GGA-PBEsol predicts that the (10-10) surface of TaW2 [P-3m1] (7.9 Å film) has a work function of 4.35 eV.

Experiment gives TiSi (Pnma) a formation enthalpy of -143 kJ/mol (mass spectrometry). GGA-PBE gives TiSi [Cmmm] (remark: doubtful: it includes the strain energy of another functional's geometry) a formation energy of -0.52 eV/atom.